r2SCAN run on NaRuO3 (Cmcm) finished: atomic volume = 11.0 Å^3/atom
r2SCAN+U run on Ni2Cr2Ti2O9 (P-3c1) finished: atomic volume = 9.9 Å^3/atom
r2SCAN run on Ba4PbBi2SnO12 (P4/m) finished: atomic volume = 15.7 Å^3/atom
r2SCAN run on AgGaTeS (I212121) finished: atomic volume = 25.7 Å^3/atom
r2SCAN run on Re7Mn2Cu (P-6m2) finished: atomic volume = 14.4 Å^3/atom
r2SCAN run on YFe3IrAs12 (R-3) finished: atomic volume = 17.0 Å^3/atom
vdW-DF-cx run on GeSeS (P21/c) finished: atomic volume = 25.4 Å^3/atom
r2SCAN+rVV10 run on Cu2ZnBr4 (I-42m) finished: atomic volume = 24.5 Å^3/atom
r2SCAN run on NaCaCu2H6 (P4/mmm) finished: atomic volume = 8.9 Å^3/atom
r2SCAN run on ZnB2S4 (I-4) finished: atomic volume = 15.7 Å^3/atom
r2SCANh run on LiNbMoO6 (P-421m) finished: atomic volume = 11.1 Å^3/atom
rev-vdW-DF2 run on LaTaON2 (Pna21) finished: atomic volume = 13.3 Å^3/atom
HSE06+D3 run on InBS2 (I4/mcm) finished: atomic volume = 18.3 Å^3/atom
r2SCAN run on Nb12Ge3Sb (Cmmm) finished: atomic volume = 17.4 Å^3/atom
r2SCAN run on rock-salt AgCl (Fm-3m) finished: atomic volume = 21.3 Å^3/atom; vs experimental value: volume 21.33 Å³/atom (diffraction)
PBEsol run on SrRh2B2 (I4/mmm) finished: atomic volume = 15.6 Å^3/atom; vs experimental value: SrRh2B2 (Fddd): volume 15.02 Å³/atom (diffraction)
r2SCAN+rVV10 run on In2Ge3SiS2 (P3m1) finished: atomic volume = 24.2 Å^3/atom
r2SCAN run on platinum(II) oxide (P42/mmc) finished: atomic volume = 12.9 Å^3/atom; vs experimental value: volume 12.34 Å³/atom (diffraction)
r2SCAN+rVV10 run on Ag2CuPO4 (P1) finished: atomic volume = 12.5 Å^3/atom
r2SCAN run on Cr3CN2 (P4/mmm) finished: atomic volume = 9.8 Å^3/atom
r2SCAN+U run on lithium nickel phosphate (Imma) finished: atomic volume = 8.8 Å^3/atom; vs experimental value: LiNiPO4 (Pnma): volume 9.81 Å³/atom (diffraction)
r2SCAN run on Sr6Sn2NH (Fm-3m) finished: atomic volume = 28.8 Å^3/atom
r2SCAN+rVV10 run on Cd5P2I4 (C222) finished: atomic volume = 33.6 Å^3/atom
r2SCAN run on Mg13Se7S6 (P63) finished: atomic volume = 24.6 Å^3/atom